{"compound": "PbWSe4", "space_group": "P2/m", "method": "vdW-DF", "volume per atom [Å3/atom]": 28.4}
{"compound": "rhombohedral lithium antimonate", "space_group": "R-3", "system": "-4.5% biaxial strain parallel to (11-20)", "method": "SCAN", "volume per atom [Å3/atom]": 10.4, "experiment": "unstrained LiSbO3 (Pnna): volume = 10.78 Å³/atom (diffraction)"}
{"compound": "zinc-blende ZnS", "space_group": "F-43m", "method": "CHGNet 0.3.0 (machine-learned potential)", "volume per atom [Å3/atom]": 20.2, "experiment": "volume = 19.84 Å³/atom (diffraction)"}
{"compound": "hexagonal ordered Si0.5Sn0.5", "space_group": "P-6m2", "method": "LDA", "volume per atom [Å3/atom]": 25.8}
{"compound": "51R-silicon carbide", "space_group": "R3m", "method": "non-SCC DFTB (tight binding)", "volume per atom [Å3/atom]": 10.5, "experiment": "volume = 10.34 Å³/atom (51-layer polytype, diffraction)"}
{"compound": "orthorhombic IrRu3", "space_group": "Pmm2", "system": "+3% biaxial strain parallel to (001)", "method": "GGA-PBE", "volume per atom [Å3/atom]": 14.5}
{"compound": "trigonal AlGa3In2P6", "space_group": "P3m1", "method": "SevenNet-l3i5 (machine-learned potential)", "volume per atom [Å3/atom]": 22.6}
{"compound": "cubic AlNTi3", "space_group": "Pm-3m", "method": "r²SCAN", "volume per atom [Å3/atom]": 13.9}